Simulation summary

Calculations on GeSi5C5Sn (Pmm2, no. 25) with r²SCAN+rVV10 yield a mean density of states in a window of roughly ±0.4 eV centred on E_F of 0.120 states/eV per atom.
Calculations on HfFe2B2 (I4/mmm, no. 139) with DFT (LDA) yield a mean density of states in a window of roughly ±0.4 eV centred on E_F of 0.722 states/eV per atom and a maximum site-projected spin moment of 1.065 μB.
With DFT (r2SCAN), we obtain for ZrC12 (Fm-3m, no. 225) a mean density of states in a window of roughly ±0.4 eV centred on E_F of 0.438 states/eV per atom.
With DFT (r2SCAN), we obtain for NiGaSi2O6 (R3, no. 146) (R3 ordering, 46% unlike pairs) a mean density of states in a window of roughly ±0.4 eV centred on E_F of 0.262 states/eV per atom, a spin polarisation in the vicinity of the Fermi level of -86.98 % and a maximum site-projected spin moment of 1.384 μB.
Calculations on Sc3HfAg4 (P4/mmm, no. 123) with DFT (PBEsol) yield a mean density of states in a window of roughly ±0.4 eV centred on E_F of 1.051 states/eV per atom.
Calculations on MnPt (P4/mmm) with rSCAN yield a mean density of states in a window of roughly ±0.4 eV centred on E_F of 0.343 states/eV per atom and a maximum site-projected spin moment of 4.017 μB. When it is measured, the ordered moment is 4.3 μB (powder, for Mn, 295 K, neutron diffraction).
Calculations on Ru2VO6 (P42/mnm, no. 136) (using the Ta2VO6 cell parameters) with HISS yield a mean density of states in a window of roughly ±0.4 eV centred on E_F of 0.216 states/eV per atom.
With optPBE-vdW, we obtain for Lu6TaO12 (R-3, no. 148) (-3% (0001) biaxial strain, out-of-plane dimension fixed) a mean density of states in a window of roughly ±0.4 eV centred on E_F of 0.430 states/eV per atom.
Calculations on Co2As (I4/mmm) with r²SCAN+rVV10 (remark: doubtful) yield a mean density of states in a window of roughly ±0.4 eV centred on E_F of 0.648 states/eV per atom.
With HSE12, we obtain for HfSnTe4 (P-3m1) (at 2 GPa) a mean density of states in a window of roughly ±0.4 eV centred on E_F of 0.147 states/eV per atom.
Calculations on Ti3VC2P2 (P3m1) with DFT (LDA) yield a mean density of states in a window of roughly ±0.4 eV centred on E_F of 0.483 states/eV per atom.
Calculations on NTe (P-6m2) with r²SCAN+rVV10 yield a mean density of states in a window of roughly ±0.4 eV centred on E_F of 0.464 states/eV per atom and a ΔE relative to Cmcm of 671.4 meV/atom.
With DFT (LDA), we obtain for ordered CuSn0.5Si0.5P2 (Ama2, no. 40) (remark: doubtful: the average over energy may be far from the value at the Fermi level itself, and can even change the other way) a mean density of states in a window of roughly ±0.4 eV centred on E_F of 0.336 states/eV per atom.
With DFT (PBEsol), we obtain for Cr3SnO8 (P2, no. 3) a mean density of states in a window of roughly ±0.4 eV centred on E_F of 0.441 states/eV per atom, a spin polarisation in the vicinity of the Fermi level of 99.26 % and a maximum site-projected spin moment of 2.149 μB.
Calculations on PtPd2Cu9 (P4/mmm, no. 123) (-3% uniaxial deformation along [100], cell otherwise fixed) with DFT (PBEsol) yield a mean density of states in a window of roughly ±0.4 eV centred on E_F of 0.418 states/eV per atom, a strain energy of 8.676 meV/atom and an applied uniaxial stress (σ > 0 for tension) of -7.340 GPa.
With r²SCAN+D3(BJ), we obtain for HfNbSnS6 (P312, no. 149) a mean density of states in a window of roughly ±0.4 eV centred on E_F of 0.234 states/eV per atom.
Calculations on Sc5NbRu8In2 (P2/m, no. 10) with optB86b-vdW yield a mean density of states in a window of roughly ±0.4 eV centred on E_F of 0.789 states/eV per atom.
Calculations on ordered MnPd2Si0.5Ge0.5 (Amm2, no. 38) (AFM, alternating (110) planes) with MS-B86bl yield a mean density of states in a window of roughly ±0.4 eV centred on E_F of 0.387 states/eV per atom and a maximum site-projected spin moment of 4.020 μB.
With DFT (r2SCAN), we obtain for La8P4Se2S (C2/m, no. 12) (under uniaxial strain of -1.6% in the [010] direction) a mean density of states in a window of roughly ±0.4 eV centred on E_F of 0.543 states/eV per atom, a strain energy of 3.588 meV/atom and an applied uniaxial stress (σ > 0 for tension) of -2.526 GPa.
Calculations on Ca2CoNi3 (C2/m, no. 12) (under uniaxial strain of +3.6% in the [010] direction) with hybrid DFT (HSE06) yield a mean density of states in a window of roughly ±0.4 eV centred on E_F of 0.330 states/eV per atom, a spin polarisation in the vicinity of the Fermi level of -18.39 % and a maximum site-projected spin moment of 1.924 μB.
With EV93, we obtain for Co6Li2CdSi3 (Cmmm, no. 65) (using the Co6Zn2CdSi3 cell parameters) (remark: doubtful: the cells may be in different spin or electronic states, so their differences needn't come from the stated change) a mean density of states in a window of roughly ±0.4 eV centred on E_F of 0.743 states/eV per atom.
Calculations on Zr2MnCu (P4/mmm, no. 123) (P4/mmm ordering, 67% unlike pairs) with DFT (r2SCAN) yield a mean density of states in a window of roughly ±0.4 eV centred on E_F of 0.853 states/eV per atom and an energy relative to the P4/mmm ordering with 33% unlike pairs of 44.35 meV/atom.
Calculations on ordered TaSe0.75S1.25 (Cm, no. 8) (Cm ordering, 50% unlike pairs) with HSE06+D3(BJ) yield a mean density of states in a window of roughly ±0.4 eV centred on E_F of 0.366 states/eV per atom.
With DFT (PBEsol), we obtain for AgInSe2 (R3m, no. 160) (Pm ordering, 50% unlike pairs) a mean density of states in a window of roughly ±0.4 eV centred on E_F of 0.177 states/eV per atom and a relative energy vs. R3m ordering of -0.003 meV/atom.